{"formula": "TaAsO", "sg": "P21/c", "xc": "SevenNet-0 (machine-learned potential)", "remark": "doubtful: it relaxed to a cell whose proportions differ from the given one's by over 8%", "formation energy per atom [eV per atom]": -1.2}
{"formula": "Sr2IrH5", "sg": "I4mm", "case": "under uniaxial strain of +3.6% in the [001] direction", "xc": "PBEsol+D3(BJ)", "frequency of the lowest Γ-point optical mode (negative values denote imaginary frequencies) [1/cm]": 118.0}
{"formula": "ordered Sn0.75Ge0.25Se", "sg": "Pm", "xc": "r2SCAN+rVV10", "cell volume per atom [Å^3/atom]": 26}
{"formula": "ordered Zr0.5Ti0.5Ni2Si2", "sg": "Cmmm", "xc": "AM05", "DOS within ~0.4 eV of E_F [states/eV per atom]": 0.652, "alloy formation enthalpy from the I4/mmm parent compounds ZrNi2Si2 and TiNi2Si2 [meV/atom]": 9.657}
{"formula": "Ga2AlBP4", "sg": "P3m1", "case": "+3% biaxial strain in the (10-10) plane, other dimensions held", "xc": "PET-MAD-S 1.6 (machine-learned potential)", "remark": "without LO-TO splitting", "maximum zone-center phonon frequency (no LO-TO splitting) [1/cm]": 651}
{"formula": "MgHgTe2", "sg": "Pmn21", "xc": "LDA (VWN)", "calculated bandgap [eV]": 0.4}
{"formula": "BaTiS3", "sg": "R-3c", "xc": "MS1", "cell volume per atom [Å^3/atom]": 23, "experimental value": "BaTiS3 (P63/mmc): volume 22.92 Å³/atom (diffraction)"}
{"formula": "YAl2N3", "sg": "Cmc21", "xc": "HSE06+BSE", "index of refraction n at a wavelength of 589 nm accounting for electron-hole attraction": 2.349}